Calculated properties

When SbOBr (space group P4/nmm) is calculated with r2SCAN+rVV10, the volume is 19.8 A^3/atom.
When the (311) surface of TlSe (space group Fm-3m) is calculated with DFT (PBE), the γ_surf is 0.18 J m-2.
We ran r2SCAN meta-GGA on the (111) surface of LiMgPd (space group Cmmm) and found that its γ_surf is 0.92 J m-2.
When Co2PtCu (space group R-3m) is calculated with r2SCAN meta-GGA (remark: the magnetic order is undecided), the site magnetic moment (max.) is 2.07 Bohr magnetons, the μ_0M is 0.98 T and the abs(P(E_F)) is 46 %.
When NpAsSe (space group P21/m) is calculated with r2SCAN meta-GGA, the heat of formation is -1.51 eV/atom.
We ran r2SCAN meta-GGA on CsKMg2F6 (space group P4/mmm) and found that its formation energy with respect to competing phases is 37 meV/atom and its atomization energy per atom is 4.52 eV/atom.
When KHf2N3 (space group P-3m1) is calculated with r2SCAN meta-GGA, the volume is 13.9 A^3/atom.
When antifluorite lithium oxide is calculated with r2SCAN meta-GGA, the volume is 8.0 A^3/atom. Measurements on it find a volume of 8.18 Å³/atom (diffraction).